Mg2AgInS4 [Fmm2] by DFT (r2SCAN) → mean atomic volume 23.5 Å³/atom
LaCu₂P₂ [I4/mmm] by PET-MAD-S 1.6 (machine-learned potential) → mean atomic volume 17.1 Å³/atom
GaSe (gallium(II) selenide) [Cmcm] by PET-OMat-S+D3(BJ) (machine-learned potential) → mean atomic volume 24.6 Å³/atom; vs experiment: GaSe (P63/mmc): volume = 24.13 Å³/atom (diffraction)
BaCaZn₄O₆ [C2/m] by hybrid DFT (HSE06) → mean atomic volume 12.6 Å³/atom
Mo₂As₃P [P1] by DFT (r2SCAN) → mean atomic volume 16.5 Å³/atom
Pt₃Cu₇ [C2/m] by PET-OMat-S (machine-learned potential) → mean atomic volume 13.1 Å³/atom
SnGe₄C [I-4m2] by DFT-PBEsol → mean atomic volume 20.5 Å³/atom
AgInZrTe3 [P21/m] by DFT-PBEsol → mean atomic volume 28.0 Å³/atom
DyCuAs₂ [P4/nmm] by LDA+U → mean atomic volume 17.4 Å³/atom; vs experiment: volume = 18.57 Å³/atom (295 K, diffraction)
AgBF₅ [P4/n] by SevenNet-l3i5 (machine-learned potential) → mean atomic volume 13.6 Å³/atom; vs experiment: volume = 12.86 Å³/atom (diffraction)
Fe₂Pd₂NiPt₅ [P1] by EAM (force field) → mean atomic volume 13.6 Å³/atom
HfPt3Pd4 [Immm] by DFT (r2SCAN) → mean atomic volume 15.5 Å³/atom
Mg3ZnW4O16 [C2] by hybrid DFT (HSE06) → mean atomic volume 11.0 Å³/atom
Li₅AgO₄ [C2/m] by hybrid DFT (HSE06) → mean atomic volume 10.1 Å³/atom
Ba₂CaRuO₆ [Fm-3m] by r²SCAN+D3(BJ) (remark: not the ground state) → mean atomic volume 14.4 Å³/atom
Zn₅CdB₂P₂O₁₄ [P1] by DFT-PBEsol → mean atomic volume 11.3 Å³/atom
HgIn₂PbI₄ [C2/m] by DFT (r2SCAN) → mean atomic volume 39.5 Å³/atom
SbAsSSe₂ [Cm] by PET-OMat-S+D3(BJ) (machine-learned potential) → mean atomic volume 23.8 Å³/atom
YPdGa₂Al₄ [P4/mmm] by DFT-PBEsol → mean atomic volume 18.1 Å³/atom
InGa₅Al₂As₈ [C2] by DFT-PBEsol → mean atomic volume 23.3 Å³/atom
rock-salt yttrium monobismuthide [Fm-3m] by DFT-PBEsol → mean atomic volume 30.3 Å³/atom
PbBi₂O₆ [P-31m] by DFT-PBEsol → mean atomic volume 15.9 Å³/atom
Cs₂IrFCl₅ [I4mm] by r²SCAN+D3(BJ) → mean atomic volume 28.4 Å³/atom
Sr₂HfZrO₆ [P4/m] by SevenNet-0 (machine-learned potential) → mean atomic volume 14.2 Å³/atom
LaAuGa2 [Cmcm] by DFT (r2SCAN) → mean atomic volume 21.0 Å³/atom
Ca₂LaYIr₂Zn₂ [C2] by DFT (r2SCAN) → mean atomic volume 23.7 Å³/atom
CaNi2O5 [Pmmn] by DFT-PBEsol (remark: doubtful) → mean atomic volume 12.7 Å³/atom
Ti₆NbMoCo₄ [I4/mmm] by hybrid DFT (HSE06) → mean atomic volume 14.0 Å³/atom
Zr₂FeRuCo₈ [P-4m2] by DFT (r2SCAN) → mean atomic volume 12.8 Å³/atom
Mg₂NdSi₂ [P4/mmm] by DFT-PBEsol → mean atomic volume 20.4 Å³/atom
KMnSbI₆ [P312] by DFT (r2SCAN) → mean atomic volume 43.4 Å³/atom
Co₂Ir₃Al₅ [C2/m] by DFT-PBEsol → mean atomic volume 12.6 Å³/atom